Q: What does MACE-MPA-0 (machine-learned potential) give for Cs2AuAs (space group Cmcm) (remark: doubtful: it relaxed to a cell whose proportions differ from the given one's by over 8%)?
A: The atomic volume is 39.3 Å3/atom.

Q: What does r2SCAN meta-GGA give for SrPbP (space group P4/nmm)?
A: The atomic volume is 30.2 Å3/atom.

Task: estimate the r2SCANh result for monoclinic AgAuInAlS<sub>2</sub>Se<sub>2</sub> (space group C2, #5).
Answer: atomic volume 24.3 Å3/atom

Q: What does CHGNet 0.3.0 (machine-learned potential) give for Ag3AlGa2O6 (space group C2/m) (+1% uniaxial strain along [001])?
A: The atomic volume is 12.2 Å3/atom.

Q: What does r2SCAN meta-GGA give for tetragonal Lu<sub>2</sub>PdAg (space group P4/mmm, #123)?
A: The atomic volume is 21.0 Å3/atom.

Task: estimate the HSE06 hybrid DFT result for monoclinic Cu<sub>2</sub>HgIn<sub>2</sub>Se<sub>3</sub>S<sub>2</sub> (space group Cm, #8).
Answer: atomic volume 24.3 Å3/atom

Task: estimate the HSE06 hybrid DFT result for A15 V<sub>3</sub>Pt (biaxial ε<sub>∥</sub> = +0.8%, (001) plane).
Answer: atomic volume 13.7 Å3/atom
When unstrained V3Pt (Pm-3n) is measured, the volume is 13.89 Å³/atom (diffraction).

Q: What does PET-OMat-S (machine-learned potential) give for Ca2Fe3CoSi4 (space group C222)?
A: The atomic volume is 15.3 Å3/atom.

Task: estimate the AM05 result for cubic MgAuAgIn (space group F-43m, #216).
Answer: atomic volume 18.2 Å3/atom

Q: What does vdW-DF-C09 give for InAlPSb (space group Pmm2)?
A: The atomic volume is 27.3 Å3/atom.

Q: What does PET-OMat-S (machine-learned potential) give for hexagonal KAgF<sub>2</sub> (space group P6<sub>3</sub>/mmc, #194) (biaxial ε<sub>∥</sub> = -1.5%, (11-20) plane)?
A: The atomic volume is 17.3 Å3/atom.

Q: What does r2SCAN meta-GGA give for hexagonal Ag<sub>3</sub>Al (space group P6<sub>3</sub>/mmc, #194)?
A: The atomic volume is 16.6 Å3/atom.